Within HSEsol, TiPtO4 (I41md) is found to have a hole mass (harmonic mean over directions) of 1.423 m_e.
Within r2SCAN, L12 Fe3Ga (Pm-3m) is found to have a density of states within about 0.4 eV of the Fermi level of 0.453 states/eV per atom, a spin polarisation near the Fermi level of -44.77 % and a largest spin moment on one atom of 2.586 μB. In experiments on Fe3Ga (Fm-3m), the ordered moment is 2.18 μB (for Fe, 298 K, site D).
Within PBEsol+SOC, a neutral Co vacancy in Mg2CoZn3 (R-3m) (24-atom cell) is found to have a density of states within about 0.4 eV of the Fermi level of 0.494 states/eV per atom, a net spin moment of the cell of 1.005 μB, a largest spin moment on one atom of 0.311 μB and a largest orbital moment on one atom, in size of 0.030 μB.
Within PBEsol, Co2Ag3Cu (P3m1, no. 156) is found to have an elastic constant C13 of 90.56 GPa, an elastic constant C33 of 231.1 GPa, an elastic constant C44 of 37.75 GPa, a largest spin moment on one atom of 1.780 μB, a Poisson's ratio (Hill average) of 0.351 and a longitudinal speed of sound in a polycrystal of 4.636 km/s.
P substituting for O (4-fold site) in Ba2BiTaO6 (C2/m) (1 in 18) was studied in B3LYP, where its calculated widest gap near the Fermi level equals 2.106 eV, its calculated gap between filled and empty levels equals 1.795 eV, its net spin moment of the cell equals 1 μB and its largest spin moment on one atom equals 0.571 μB. Measurements on Ba2BiTaO6 (R-3) find a band gap of 3.2 eV (film, 40 nm, optical absorption).
Within HISS, a Sr2MgSb2(100) slab (Cmc21, no. 36) (7.1 Å thick) is found to have an ionization potential of 4.1 eV.
Within r2SCAN+rVV10, Pd substituting for Al in Zr3AlC2 MAX phase (P63/mmc, no. 194) (on 1 of 6 sublattice sites) is found to have a substitution energy of 0.1 eV.
a Sc5PdNi4(110) slab (P4/mmm, no. 123) (4.5 Å thick) was studied in PBEsol, where its surface energy equals 1.3 J/m².
The (010) surface of SrNi2ZnF8 (Cmmm) (10.5 Å film) was studied in r2SCAN+rVV10, where its electron affinity equals 3.8 eV.
Within PET-OMat-S (machine-learned potential), KMnF3 (P21/m) (remark: not the ground state) is found to have a volume of 15 Å³ per atom. Experimentally, KMnF3 (Pm-3m) has a volume of 14.70 Å³/atom (298 K, diffraction).
KPbF2Br (Cmcm, no. 63) was studied in PBEsol, where its bulk modulus equals 27 GPa.
Within r2SCAN+SOC, BaMg3 (Fm-3m, no. 225) (remark: doubtful: it includes the strain energy of another functional's geometry) is found to have an energy of formation of 0.0 eV per atom.
A neutral Al vacancy (site 3 of 3) in WAl3 (Pmm2, no. 25) (supercell of 32 atoms, under aluminum-rich conditions) was studied in r2SCAN, where its defect formation energy equals 2.1 eV.
a half-Heusler NiMnSb(110) slab (10.3 Å thick) was studied in LDA, where its net moment equals 1.3 μB per atom.
A neutral interstitial N atom in Ni5Si (Cmmm, no. 65) (36-site supercell) was studied in HSE06, where its density of states within about 0.4 eV of the Fermi level equals 0.272 states/eV per atom, its spin polarisation near the Fermi level equals -1.14 % and its largest spin moment on one atom equals 0.831 μB.
Within GAM, the (010) surface of Zn5S2SeTe2 (Cm) (8.1 Å film) is found to have an electron affinity of 3.4 eV.
Within PET-OMat-S (machine-learned potential), Hf2ZrVMn2Si4 (Cm, no. 8) is found to have a transverse speed of sound in a polycrystal of 3.373 km/s and an elastic Debye temperature of 449.3 K.
a MnNiSe3(0001) slab (R-3, no. 148) (10.5 Å thick) was studied in PBEsol, where its surface energy equals 0.2 J/m².
Zn substituting for V in VCo3 (Pm-3m) (1 in 8) was studied in PBEsol, where its substitution energy equals 1.4 eV.
Within r2SCAN, GdPtSi (I41md) is found to have a net moment of 2.4 μB per atom.
a Ca2ZrO4(010) slab (Pbam, no. 55) (14.7 Å thick) was studied in r2SCAN, where its ionization potential equals 5.1 eV.
Within r2SCAN+rVV10+SOC, Au substituting for Pd (12-fold site) in Pd7SnP2 (Fmmm, no. 69) (on 1 of 21 sublattice sites) is found to have a density of states within about 0.4 eV of the Fermi level of 0.430 states/eV per atom.
Within r2SCAN, a sheet of CoO8Cl2 (R-3) (2 layers) is found to have an ionization potential of 7.8 eV.
Within PBEsol, NbRu5Si4 (P4/mmm) is found to have a volume of 13 Å³ per atom.